Calculated properties

| Crystal | Space group | System | observed | Theory | Remark | Result |
|---|---|---|---|---|---|---|
| Ta2Nb2Ni5 | Immm | on the lattice of Ta2Nb2Ir5 | - | HSE06 | - | density of states within about 0.2 eV of the Fermi level 0.662 states/eV per atom |
| Zr5Te4 | I4/m | -1.5% (001) biaxial strain | - | optB86b-vdW | - | density of states within about 0.2 eV of the Fermi level 0.597 states/eV per atom |
| Pt5Ag | P4/mmm | +1.6% (100) biaxial strain | - | rSCAN | - | density of states within about 0.2 eV of the Fermi level 1.355 states/eV per atom |
| Ti5C2N3 | Immm | - | Ti5C2N3 (alloy, Fm-3m): Poisson's ratio 0.212 (298 K, sound velocity); TiC0.40N0.60 (rocksalt (B1), Fm-3m): shear modulus 200 GPa (ceramic, 300 K, surface Brillouin scattering), Young's modulus 473 GPa (ceramic, 296 K, surface Brillouin scattering) | PBEsol | - | density of states within about 0.2 eV of the Fermi level 0.348 states/eV per atom; shear modulus (Hill average) 209.6 GPa; Young's modulus (Hill average) 505.9 GPa; Poisson's ratio (Hill average) 0.207; longitudinal speed of sound in a polycrystal 10.32 km/s; transverse speed of sound in a polycrystal 6.275 km/s |
| tungsten | Im-3m | -2.25% axial strain in the [111] direction | - | WC | - | density of states within about 0.2 eV of the Fermi level 0.461 states/eV per atom; mean Fermi velocity 8.088 10⁵ m/s; uniaxial stress, positive in tension -9.985 GPa |
| antiperovskite Lu3AlC | - | same cell size and shape as Lu3TlC | - | PBEsol | - | density of states within about 0.2 eV of the Fermi level 0.209 states/eV per atom |
| Ti2GaN | P63/mmc | +1.6% uniaxial strain along [1-100], other dimensions held | - | HISS+SOC | - | density of states within about 0.2 eV of the Fermi level 0.328 states/eV per atom |
| BaPtSi3 | I4mm | - | - | PBEsol | - | density of states within about 0.2 eV of the Fermi level 0.332 states/eV per atom |
| UCu5 | F-43m | - | - | PBEsol | - | density of states within about 0.2 eV of the Fermi level 3.591 states/eV per atom |
| NbSi4C5 | R3m | - | - | EV93 | - | density of states within about 0.2 eV of the Fermi level 0.250 states/eV per atom |
| BaMg2LaFe | P4/mmm | -2% (001) biaxial strain | - | r²SCAN | - | density of states within about 0.2 eV of the Fermi level 0.832 states/eV per atom; energy relative to the unstrained cell 4.740 meV/atom; mean in-plane stress, positive in tension -1.386 GPa |
| YAu4Cu2 | I4/mmm | - | - | PBEsol | - | density of states within about 0.2 eV of the Fermi level 0.527 states/eV per atom |
| Bi2RuTiO6 | C2/m | at 12 GPa | - | PBEsol | - | density of states within about 0.2 eV of the Fermi level 0.360 states/eV per atom |
| CdO | P42/mmc | - | - | r2SCAN+rVV10 | - | density of states within about 0.2 eV of the Fermi level 0.091 states/eV per atom |
| Cu3HgZn | C2/c | - | - | PBEsol | - | density of states within about 0.2 eV of the Fermi level 0.273 states/eV per atom |
| Ni4AgCu | Amm2 | - | - | HSE06 | - | density of states within about 0.2 eV of the Fermi level 0.279 states/eV per atom; spin polarisation near the Fermi level -5.99 %; largest spin moment on one atom 0.982 μB |
| Cs4PtO4 | C2/m | -3% biaxial strain in the (001) plane | - | PBEsol | - | density of states within about 0.2 eV of the Fermi level 1.142 states/eV per atom; energy relative to the unstrained cell 10.03 meV/atom; mean in-plane stress, positive in tension -2.380 GPa |
| Ti2PdNi3Al2 | P3m1 | - | - | LDA | doubtful: the average over energy may be far from the value at the Fermi level itself, and can even change the other way | density of states within about 0.2 eV of the Fermi level 0.726 states/eV per atom |
| In2CuVS4 | Amm2 | - | - | TASK | - | density of states within about 0.2 eV of the Fermi level 0.135 states/eV per atom; spin polarisation near the Fermi level 78.81 %; largest spin moment on one atom 2.138 μB |
| IrSi2 | C2/m | - | - | PBEsol | - | density of states within about 0.2 eV of the Fermi level 0.299 states/eV per atom |
| TiRh2Al5 | Cm | +1.6% axial strain in the [001] direction | - | LDA | - | density of states within about 0.2 eV of the Fermi level 0.543 states/eV per atom |
| Sc4Ag2HgAl | R-3m | - | - | HSE06 | - | density of states within about 0.2 eV of the Fermi level 0.490 states/eV per atom; Poisson's ratio (Hill average) 0.315; longitudinal speed of sound in a polycrystal 4.577 km/s; transverse speed of sound in a polycrystal 2.380 km/s; elastic Debye temperature 289.9 K |
| Ti2VNi3 | R-3m | same cell size and shape as Zr2VNi3 | - | LDA | - | density of states within about 0.2 eV of the Fermi level 1.466 states/eV per atom |
| WIn2OF5 | I4mm | at 3 GPa | - | r2SCAN+rVV10 | - | density of states within about 0.2 eV of the Fermi level 0.601 states/eV per atom |